Calculated properties

When A-site-ordered BaMn₂O₆Pr is calculated with PBE+U, the V/N is 12 Å³ per atom.

Experimentally, unstrained BeNaSb (P63/mmc) has a volume of 23.10 Å³/atom (diffraction). We ran DFT-PBEsol on BeNaSb in P6₃/mmc (under biaxial strain of -0.8% in the (0001) plane) and found that its V/N is 22 Å³ per atom.

In the lab, KNbO3 (P4mm) shows a volume of 12.98 Å³/atom (diffraction). When tetragonal perovskite potassium niobate is calculated with DFT-PBEsol, the V/N is 13 Å³ per atom.

In experiments on Pd (Fm-3m), the volume is 14.75 Å³/atom (diffraction). We ran PET-OMAD-S (machine-learned potential) on Pd (palladium) and found that its V/N is 15 Å³ per atom.

When κ-AlCFe₃ in Pm-3m is calculated with DFT-PBE, the V/N is 11 Å³ per atom.

We ran PBE+D3(BJ) on Na₂Sb₂Se₃Te in Pm and found that its V/N is 27 Å³ per atom.

We ran RPBE on CHf₄N₃ in Pm-3m (at 7.5 GPa) and found that its V/N is 12 Å³ per atom.

We ran SevenNet-0 (machine-learned potential) on Al₂LaLuO₆ in I-42m and found that its V/N is 11 Å³ per atom.

When GeO₄Si in Cmmm (at 6 GPa) is calculated with rigid-ion Morse (force field), the V/N is 9 Å³ per atom.

In experiments on FeNi3 (Pm-3m) at ambient pressure, the volume is 11.14 Å³/atom (diffraction). When awaruite (FeNi₃) (at 7.5 GPa) is calculated with DFT-PBEsol, the V/N is 10 Å³ per atom.

Experimentally, GeTe (Fm-3m) has a volume of 26.81 Å³/atom (diffraction). When γ-GeTe in Pnma is calculated with rev-vdW-DF2, the V/N is 27 Å³ per atom.

When AlGa₃O₆ in Cm (+0.75% strain applied along the [001] axis) is calculated with DFT-PBE, the V/N is 11 Å³ per atom.